At the PBEsol level, Mo1 N3 Ta2 (P-62m) shows a volume of 11.0 Å³ per atom.

At the CHGNet 0.3.0 (machine-learned potential) level, O5 Ta1 V1 (P-1) shows a volume of 11.7 Å³ per atom. In the lab, O5 Ta1 V1 (Pnma) shows a volume of 16.19 Å³/atom (diffraction).